SnAt₂ (R3̄m)
functional: r²SCAN+rVV10
calculated direct gap E_g,dir: 1.251 eV

BiAs₅Se₆Te₃ (P3m1)
functional: r²SCAN+D3(BJ)
calculated direct gap E_g,dir: 0.411 eV

GeSe2 (P41212), +4.5% shear strain between [100] and [001]
functional: hybrid DFT (HSE06)
calculated direct gap E_g,dir: 2.413 eV
median optical excitation energy: 5.487 eV
experiment: unstrained GeSe2 (P21/c): band gap = 2.5 eV (crystalline)

InSH (Pm)
functional: DFT (LDA)
calculated direct gap E_g,dir: 1.506 eV

C6H11NO5 (P1), +1.5% uniaxial strain along [010]
functional: rVV10
calculated direct gap E_g,dir: 4.792 eV

lanthanum stannate pyrochlore, uniaxial [110] strain of +1.5%
functional: hybrid DFT (HSE06)
calculated direct gap E_g,dir: 4.373 eV
strain energy: 2.050 meV per atom
σ_uniaxial (tensile > 0): 3.277 GPa
experiment: unstrained La2Sn2O7 (pyrochlore, Fd-3m): band gap = 4.5 eV

SrCd₅Se₆ (C2/m)
functional: hybrid DFT (HSE06)
calculated direct gap E_g,dir: 1.623 eV

Sr3CaSe4 (Pm-3m), +1.12% shear strain between [110] and [001]
functional: HSE06@PBE
calculated direct gap E_g,dir: 3.064 eV

RbGaHf2O6 (P4/mmm), +1.5% biaxial strain in the (110) plane
functional: GLLB-SC
calculated direct gap E_g,dir: 4.430 eV

ordered Cd₀.₅Mg₀.₃₇₅Zn₀.₁₂₅S₀.₂₅Te₀.₇₅ (Cm), strained +4.5% in shear between [010] and [100]
functional: DFT (r2SCAN)
calculated direct gap E_g,dir: 1.436 eV

ordered Y₂Hf₀.₅Zr₁.₅O₇ (R3̄m), biaxial ε_∥ = -3%, (0001) plane
functional: PBE0@PBE
calculated direct gap E_g,dir: 5.243 eV

C₁₈H₁₀Cl₂ (P1̄), pressure: 1 GPa
functional: r²SCAN+D3(BJ)-ATM
calculated direct gap E_g,dir: 1.196 eV

Al₃PAs₂ (I4̄m2)
functional: DFT (PBEsol)
calculated direct gap E_g,dir: 1.709 eV

CaSb₂O₄ (I4/mmm)
functional: DSH
calculated direct gap E_g,dir: 2.632 eV

scandia (Sc₂O₃) (R3̄c)
functional: mBEEF
calculated direct gap E_g,dir: 4.965 eV
experiment: Sc2O3 (cubic, Ia-3): band gap = 6.0 eV

C₆H₁₀O₃ (P3₂), pressure: 6 GPa
functional: DD-r²SCANH
calculated direct gap E_g,dir: 8.223 eV

ordered In₀.₅Al₀.₅Sb (R3m)
functional: hybrid DFT (HSE06)
calculated direct gap E_g,dir: 0.970 eV

Ga₇P₆Sb (R3m)
functional: hybrid DFT (HSE06)
calculated direct gap E_g,dir: 0.635 eV

Pd2TeSeO6 (Cm), +2% uniaxial strain along [010], other dimensions held
functional: GW (G0W0 from HSE06)
calculated direct gap E_g,dir: 3.107 eV

CaPbSn₂O₆ (Fm3̄m)
functional: HSE06@PBE
calculated direct gap E_g,dir: 3.368 eV

β-acetonitrile (MeCN), uniaxial [010] strain of +3%
functional: M06
calculated direct gap E_g,dir: 9.194 eV

BaCu2O2 (I41/amd)
functional: r²SCAN+D4
calculated direct gap E_g,dir: 1.653 eV

ordered BeSn₀.₅Ge₀.₅P₀.₅As₁.₅ (P1), with the lattice vectors of Be₂SnPbPAs₃
functional: hybrid DFT (HSE06)
calculated direct gap E_g,dir: 1.702 eV

BeCdHgSe₃ (P3m1)
functional: MVS
calculated direct gap E_g,dir: 1.669 eV

K₃Tl₂Br₅ (I4/mmm)
functional: GW (G0W0 from r²SCAN)
calculated direct gap E_g,dir: 4.363 eV

SiGe5N8 (Pm), +1.8% shear strain between [001] and [010]
functional: hybrid DFT (HSE06)
calculated direct gap E_g,dir: 4.228 eV
strain energy: 0.966 meV per atom
stress in shear: 1.449 GPa

ordered Mg₀.₅Hg₀.₅GeAs₂ (I4̄)
functional: hybrid DFT (HSE06)
calculated direct gap E_g,dir: 0.669 eV

Li4Hf2Se5S (Pm)
functional: hybrid DFT (HSE06)
calculated direct gap E_g,dir: 1.667 eV
median optical excitation energy: 5.804 eV

SiO2 (P6222)
functional: DFT (r2SCAN)
calculated direct gap E_g,dir: 6.484 eV
experiment: SiO2 (P42/mnm): optical gap = 8.75 eV (single crystal, 290 K, optical absorption threshold)

AgNCO (R3m), with the lattice vectors of NaNCO
functional: evGW@r²SCAN
calculated direct gap E_g,dir: 4.664 eV

Sb₃S₃O₂ (I4/mmm), biaxial ε_∥ = -4.5%, (001) plane
functional: rev-vdW-DF2
remark: doubtful: the gap is so narrow that the bands may be crossed or inverted
calculated direct gap E_g,dir: 0.148 eV

tin(II) telluride (SnTe) (Pnma)
functional: DFT (LDA)
remark: doubtful: the gap is so narrow that the bands may be crossed or inverted
calculated direct gap E_g,dir: 0.528 eV
experiment: SnTe (rock-salt, Fm-3m): band gap = 0.3 eV (0 K, direct)